Computed values

orthorhombic CaZn2Ga3 (Immm, orthorhombic)
functional: r²SCAN
width of hyperbolic range: 0.00 eV
mean interband ε2 from 800 to 2500 nm: 59

rhombohedral Y4Te3Se (R-3m, rhombohedral)
functional: r²SCAN+rVV10
plasma frequency: 3.36 eV
rms Fermi velocity: 5.31 ×10⁵ m/s
resistivity times mean free path: 24.9 ×10⁻¹⁶ Ω m²
lowest plasma frequency: 2.57 eV
highest plasma frequency: 3.70 eV
resistivity times mean free path along best axis: 21.2 ×10⁻¹⁶ Ω m²

monoclinic La4IrIn2 (C2/m, monoclinic)
functional: r²SCAN
colour CIELAB (L*): 77
colour CIELAB (a*): -1
colour CIELAB (b*): 7
colour CIELAB (C*): 7

trigonal Cs2RbBr3 (P-3m1, trigonal)
functional: HSE
computed band gap: 5.54 eV

triclinic Bi3TaO7 (P-1, triclinic)
functional: r²SCAN
bulk over shear modulus: 1.71
longitudinal sound speed: 4.01 km/s
transverse sound speed: 2.30 km/s
mean sound speed: 2.56 km/s
Debye temperature: 309 K
minimum lattice thermal conductivity: 0.79 W/(m K)

tetragonal NiAl2 (I4/mmm, tetragonal)
functional: r²SCAN
interband ε2 (3 eV): 13
interband ε2 (5 eV): 8.1

rhombohedral Sc4Pd2Ag (R-3m, rhombohedral)
functional: r²SCAN
width of hyperbolic range: 0.00 eV
mean interband ε2 from 800 to 2500 nm: 36

Sc3Te4 (R3m)
functional: r²SCAN+rVV10
mean Bader charge (Sc): 1.61 e
mean Bader charge (Te): -1.21 e

monoclinic Ni3RhSi4 (Pm, monoclinic)
functional: r²SCAN
mean interband ε2 from 800 to 2500 nm: 20

orthorhombic SrMg2ReN4 (Pmn2_1, orthorhombic)
functional: r²SCAN
electrons per atom (filled shells, Re 5d): 4.5
band centre from the valence band top (filled shells, Re 5d): -6.19 eV
electrons per atom (filled shells, N 2p): 4.5
band centre from the valence band top (filled shells, N 2p): -4.80 eV

tetragonal FeRh4ZnGa2 (P4/mmm, tetragonal)
functional: r²SCAN
mean interband ε2 from 800 to 2500 nm: 22

tetragonal osmium tetracarbonyl dichloride (P4_2/mnm, tetragonal)
functional: r²SCAN+rVV10
volume: 17.1 Å³/atom
experiment: volume = 17.81 Å³/atom (diffraction)